DFT results

We ran PET-OMATPES (a learned potential that was trained on r²SCAN), at its own relaxed structure and not DFT's on L12 scandium trialuminide (space group Pm-3m) and found that its enthalpy of formation is -0.48 eV/atom. As measured, it has a formation enthalpy of -174 kJ/mol, or -0.451 eV/atom (L12 ordered cubic, 300 K).

We ran r2SCAN meta-GGA on BiMn<sub>2</sub>O<sub>5</sub> (space group Pbam) and found that its energy of cohesion is 4.74 eV/atom.

When K2CuIn3Se6 (space group C2/c) is calculated with RPBE (remark: it relaxed far from the starting structure), the enthalpy of formation is -0.74 eV/atom.

We ran r²SCAN+rVV10, corrected for spin-orbit coupling on BaHgSe<sub>2</sub> (space group Pmc2<sub>1</sub>) and found that its calculated minimum direct band gap is 1.13 eV. Measurements on it find a band gap of 1.56 eV (optical diffuse reflectance spectroscopy).